GdMgCu (P-62m): calculated and measured properties

### Net moment
| source | value | notes |
|---|---|---|
| measured | 2.433 μB | saturation moment per atom, powder, 3 K, vibrating-sample magnetometry at 80 kOe |
| DFT-r2SCAN | 2.67 μB/atom | calculated |